DFT results

Ge4SnSiN8 (R3m, #160), -1% biaxial strain in the (0001) plane | PET-OMat-S+D3(BJ) (machine-learned potential) | cell volume per atom: 10.1 Å3/atom
B1 KF, at 12 GPa | r²SCAN | cell volume per atom: 15.4 Å3/atom; vs experiment: KF (Fm-3m) at ambient pressure: volume = 19.11 Å³/atom (diffraction)
wurtzite GaP (P63mc) | LDA | cell volume per atom: 19.9 Å3/atom; vs experiment: GaP (F-43m): volume = 20.24 Å³/atom (diffraction)
MgZn2O3 (P3m1, #156), at 16 GPa | PET-MAD-S 1.6 (machine-learned potential) | cell volume per atom: 10.7 Å3/atom
Ni3Zn (Pm-3m, #221) | LDA | cell volume per atom: 10.6 Å3/atom
YGaAlN3 (Cm, #8) | PBE | cell volume per atom: 13.1 Å3/atom
Ba2RuPbO6 (P4/mmm, #123) | PBEsol | cell volume per atom: 14.5 Å3/atom
MgHgSeTe (Pmm2, #25) | revTPSS | cell volume per atom: 31.3 Å3/atom
BaSrZr2O6 (Amm2, #38) | MACE-MPA-0 (machine-learned potential) | cell volume per atom: 15.1 Å3/atom
rutile SnO2 (P42/mnm) | PBE | cell volume per atom: 12.6 Å3/atom; vs experiment: volume = 11.92 Å³/atom (diffraction)
TaCrN2 (Pmm2) | PET-OMat-S (machine-learned potential) | cell volume per atom: 9.6 Å3/atom
B2 PdMn, +3% biaxial strain in the (110) plane | LDA | cell volume per atom: 14.1 Å3/atom; vs experiment: unstrained PdMn (Pm-3m): volume = 15.63 Å³/atom (diffraction)
Pt4GeSi (P-6m2, #187) | SevenNet-0 (machine-learned potential) (remark: doubtful: it relaxed to a cell whose proportions differ from the given one's by over 8%) | cell volume per atom: 15.3 Å3/atom
epsilon-TaN (P-62m, #189) | PBEsol | cell volume per atom: 11.2 Å3/atom; vs experiment: volume = 11.34 Å³/atom (diffraction)
HfTiN2 (P-6m2) | PBEsol | cell volume per atom: 10.4 Å3/atom
In3AlN2Sb2 (Pmm2), -0.8% uniaxial strain along [010] | PBEsol | cell volume per atom: 21.9 Å3/atom